{"compound": "TiCo2As2", "space_group": "P-3m1", "system": "+1.5% uniaxial strain along [1-100]", "method": "DFT (r2SCAN)", "volume [Å³ per atom]": 14.6}
{"compound": "NiVSb2", "space_group": "P63/mmc", "method": "DFT (r2SCAN)", "volume [Å³ per atom]": 18.3}
{"compound": "PbPdHf", "space_group": "Pnma", "method": "PET-OMat-S (machine-learned potential)", "volume [Å³ per atom]": 21.8}
{"compound": "Tl2Te", "space_group": "P-3m1", "measured": "Tl2Te (C2/c): volume = 32.68 Å³/atom (293 K, diffraction)", "method": "MACE-MPA-0 (machine-learned potential)", "volume [Å³ per atom]": 38.5}
{"compound": "CdZnHgBeS4", "space_group": "Cm", "method": "DFT (r2SCAN)", "volume [Å³ per atom]": 20.9}
{"compound": "Bi3Ba6N2", "space_group": "I4/mmm", "system": "-2% uniaxial strain along [110]", "method": "DFT (PBEsol)", "volume [Å³ per atom]": 35.5}
{"compound": "SnNi2Sb", "space_group": "P-6m2", "system": "+1.5% biaxial strain in the (11-20) plane", "method": "MS1", "volume [Å³ per atom]": 16.9}
{"compound": "UCuP2", "space_group": "I4/mmm", "system": "+4.5% biaxial strain in the (001) plane", "method": "hybrid DFT (HSE06)", "remark": "doubtful", "volume [Å³ per atom]": 17.8}
{"compound": "Bi3SbSe2Te4", "space_group": "Pm", "system": "-2% biaxial strain in the (010) plane", "method": "GFN1-xTB (tight binding)", "volume [Å³ per atom]": 28.1}
{"compound": "V2NbC2", "space_group": "R-3m", "method": "DFT (PBEsol)", "volume [Å³ per atom]": 10.9}
{"compound": "Ni3PdZr2HfSb4", "space_group": "Pm", "system": "+0.8% biaxial strain in the (001) plane", "method": "DFT (r2SCAN)", "volume [Å³ per atom]": 19.5}
{"compound": "gallium(II) oxide", "space_group": "Imm2", "method": "r2SCAN-L", "volume [Å³ per atom]": 15.5}